{"formula": "Hf2SnSiO8", "sg": "P2/m, No. 10", "xc": "MACE-MPA-0 (machine-learned potential)", "remark": "without LO-TO splitting", "ω_max(Γ) [cm-1]": 816}
{"formula": "V2Ti3Si4", "sg": "P2_1/c, No. 14", "xc": "PET-OMAD-S (machine-learned potential)", "remark": "without LO-TO splitting", "ω_max(Γ) [cm-1]": 499}
{"formula": "Ga2NSb", "sg": "P3m1, No. 156", "case": "at 5 GPa", "xc": "r²SCAN", "remark": "without LO-TO splitting", "ω_max(Γ) [cm-1]": 587}
{"formula": "Ba6Bi3S2", "sg": "I4/mmm, No. 139", "xc": "PBEsol", "remark": "without LO-TO splitting", "ω_max(Γ) [cm-1]": 228}
{"formula": "SiGe10C3", "sg": "Imm2, No. 44", "xc": "PET-MAD-S 1.6 (machine-learned potential)", "remark": "without LO-TO splitting", "ω_max(Γ) [cm-1]": 652}
{"formula": "Rb2BaSn2Se4", "sg": "C2/m, No. 12", "xc": "PET-OMat-S (machine-learned potential)", "remark": "without LO-TO splitting", "ω_max(Γ) [cm-1]": 190}
{"formula": "alpha-magnesium pyrovanadate", "sg": "P2_1/c, No. 14", "case": "-2% uniaxial strain along [010]", "xc": "PBEsol", "remark": "without LO-TO splitting", "ω_max(Γ) [cm-1]": 993}
{"formula": "HfSn4Se10", "sg": "P-3m1, No. 164", "xc": "SevenNet-0+D3(BJ) (machine-learned potential)", "remark": "doubtful: it relaxed to a cell whose proportions differ from the given one's by over 8%; without LO-TO splitting", "ω_max(Γ) [cm-1]": 202}
{"formula": "C2N4O4S3", "sg": "C2/c, No. 15", "case": "at 4.5 GPa", "xc": "PET-OMAD-S+D3(BJ) (machine-learned potential)", "remark": "without LO-TO splitting", "ω_max(Γ) [cm-1]": 1546}
{"formula": "ethanenitrile (C2H3N)", "sg": "P2_1/c, No. 14", "xc": "PET-OMAD-S+D3(BJ) (machine-learned potential)", "remark": "without LO-TO splitting", "ω_max(Γ) [cm-1]": 3020, "expt.": "highest zone-centre phonon 3000 cm⁻¹ (81 K, infrared transmission)"}
{"formula": "LaNiBi2", "sg": "P4/nmm, No. 129", "xc": "MACE-MPA-0 (machine-learned potential)", "remark": "without LO-TO splitting", "ω_max(Γ) [cm-1]": 138}
{"formula": "hexagonal tripotassium bismuthide", "sg": "P6_3/mmc, No. 194", "case": "at 4 GPa", "xc": "PET-OMAD-S+D3(BJ) (machine-learned potential)", "remark": "without LO-TO splitting", "ω_max(Γ) [cm-1]": 183}